Cd₆FeO₈ [#139]
functional: r2SCAN+U
largest atomic moment: 3.42 μB
magnetisation: 0.23 T
lead of parallel spins over the best other order: 2 meV per magnetic atom

CuCrF₅ [#15]
functional: DFT-r2SCAN
largest atomic moment: 2.33 μB
magnetisation: 0.00 T
lead of parallel spins over the best other order: -30 meV per magnetic atom

RuIrO₄ [#109]
functional: DFT-r2SCAN
largest atomic moment: 0.68 μB
magnetisation: 0.00 T
size of the spin polarisation at Fermi level: 0.0 %
lead of parallel spins over the best other order: -35 meV per magnetic atom

CrVO₃ [#161]
functional: r2SCAN+rVV10
remark: the magnetic order is undecided
largest atomic moment: 2.30 μB
magnetisation: 0.24 T
size of the spin polarisation at Fermi level: 100 %
lead of parallel spins over the best other order: -61 meV per magnetic atom

molybdenum(III) fluoride (MoF₃) [#167]
functional: DFT-r2SCAN
largest atomic moment: 1.68 μB
magnetisation: 0.00 T
lead of parallel spins over the best other order: -40.2 meV per magnetic atom
expt.: ordered moment 3 μB (distorted ReO3 type, for Mo)

La2MnFeO6 [R-3]
functional: r2SCAN+U
largest atomic moment: 3.31 μB
magnetisation: 0.68 T
lead of parallel spins over the best other order: 29 meV per magnetic atom

MnS₃ [#148]
functional: DFT-PBE
largest atomic moment: 4.06 μB
magnetisation: 0.00 T
lead of parallel spins over the best other order: -111 meV per magnetic atom

Mg₂MnCo₃ [#194]
functional: DFT-PBE
largest atomic moment: 2.53 μB
magnetisation: 0.00 T
size of the spin polarisation at Fermi level: 0.0 %
lead of parallel spins over the best other order: -10 meV per magnetic atom

CsV₂S₂F [#123]
functional: DFT-r2SCAN
largest atomic moment: 2.02 μB
magnetisation: 0.00 T
lead of parallel spins over the best other order: -363 meV per magnetic atom

Ba₂Co₂O₅ [#15]
functional: r2SCAN+U
largest atomic moment: 2.65 μB
magnetisation: 0.00 T
lead of parallel spins over the best other order: -268.2 meV per magnetic atom

Ba₄CrOsTc₂O₁₂ [#123]
functional: r2SCAN+U
largest atomic moment: 2.34 μB
magnetisation: 0.00 T

NbMn₂Co₄Ge [#123]
functional: DFT-r2SCAN
largest atomic moment: 3.46 μB
magnetisation: 1.29 T
size of the spin polarisation at Fermi level: 87 %
lead of parallel spins over the best other order: 150 meV per magnetic atom

Li₂NiFe₃F₁₂ [#3]
functional: r2SCAN+U
largest atomic moment: 4.08 μB
magnetisation: 0.71 T
lead of parallel spins over the best other order: -24.3 meV per magnetic atom

MnRu₄Si₃ [#123]
functional: DFT-PBE
largest atomic moment: 3.17 μB
magnetisation: 0.00 T
size of the spin polarisation at Fermi level: 0.0 %
lead of parallel spins over the best other order: -107 meV per magnetic atom

cupric sulfate (CuSO₄) [#62]
functional: r2SCANh
largest atomic moment: 0.77 μB
magnetisation: 0.00 T
lead of parallel spins over the best other order: -8 meV per magnetic atom
expt.: ordered moment 0.83 μB (for Cu, 4.2 K)

SmTbMn2O6 [Pmn21]
functional: r2SCAN+U+rVV10
remark: 4f moments left out
largest atomic moment: 3.34 μB
magnetisation: 0.81 T
lead of parallel spins over the best other order: 4 meV per magnetic atom

TlNiCl₃ [#166]
functional: r2SCAN+U+rVV10
largest atomic moment: 1.66 μB
magnetisation: 0.00 T
lead of parallel spins over the best other order: -53 meV per magnetic atom

NaMnBr₃ [#161]
functional: r2SCAN+U+rVV10
largest atomic moment: 4.54 μB
magnetisation: 0.00 T
lead of parallel spins over the best other order: -23 meV per magnetic atom

InUNS₂ [#129]
functional: DFT-r2SCAN
remark: the magnetic order is undecided
largest atomic moment: 1.45 μB
magnetisation: 0.20 T
size of the spin polarisation at Fermi level: 82 %
lead of parallel spins over the best other order: 0.0 meV per magnetic atom

VIrP [#62]
functional: DFT-r2SCAN
largest atomic moment: 1.71 μB
magnetisation: 0.00 T
lead of parallel spins over the best other order: -107.9 meV per magnetic atom

CoMnO₂ [#26]
functional: r2SCAN+U
largest atomic moment: 4.01 μB
magnetisation: 0.46 T
lead of parallel spins over the best other order: -111.3 meV per magnetic atom

Cs₂MnO₃ [#63]
functional: r2SCAN+U
remark: the magnetic order is undecided
largest atomic moment: 2.50 μB
magnetisation: 0.26 T
lead of parallel spins over the best other order: 0.0 meV per magnetic atom

V₂(BO₃)(CO₃) [#155]
functional: DFT-PBE
largest atomic moment: 1.88 μB
magnetisation: 0.61 T
size of the spin polarisation at Fermi level: 100 %
lead of parallel spins over the best other order: 11 meV per magnetic atom

Mg2TaVO6 [R3]
functional: DFT-PBE
largest atomic moment: 1.37 μB
magnetisation: 0.00 T
lead of parallel spins over the best other order: -2 meV per magnetic atom

Sc₂Ti₂Mn₃Fe₅ [#187]
functional: DFT-r2SCAN
largest atomic moment: 2.95 μB
magnetisation: 0.69 T
size of the spin polarisation at Fermi level: 9 %

CoFeF₆ [#12]
functional: r2SCAN+U
largest atomic moment: 4.06 μB
magnetisation: 0.00 T
lead of parallel spins over the best other order: -158 meV per magnetic atom

CePd2In [P63/mmc]
functional: DFT-PBE
largest atomic moment: 0.64 μB
magnetisation: 0.10 T
size of the spin polarisation at Fermi level: 62 %
lead of parallel spins over the best other order: 2 meV per magnetic atom
expt.: ordered moment 0.11 μB (for Ce, In NMR and NQR in the antiferromagnetic state)

FeBO3 [P6322]
functional: DFT-r2SCAN
largest atomic moment: 3.94 μB
magnetisation: 0.00 T
lead of parallel spins over the best other order: -171 meV per magnetic atom
expt.: FeBO3 (R-3c): ordered moment 4.7 μB (for Fe, 77 K), saturation magnetisation 0.0115 T (300 K, weak net magnetisation of antiferromagnet)

PdGeF₆ [#148]
functional: r2SCAN+rVV10
largest atomic moment: 1.47 μB
magnetisation: 0.00 T
lead of parallel spins over the best other order: -2 meV per magnetic atom

CoMn4S8 [C2/m]
functional: DFT-PBEsol
largest atomic moment: 1.15 μB
magnetisation: 0.00 T
size of the spin polarisation at Fermi level: 0.0 %
lead of parallel spins over the best other order: -10 meV per magnetic atom

Co₂I₃Cl [#142]
functional: r2SCAN+rVV10
largest atomic moment: 2.38 μB
magnetisation: 0.00 T
lead of parallel spins over the best other order: -32 meV per magnetic atom

LiUN₂ [#141]
functional: DFT-r2SCAN
largest atomic moment: 0.95 μB
magnetisation: 0.00 T
lead of parallel spins over the best other order: -34 meV per magnetic atom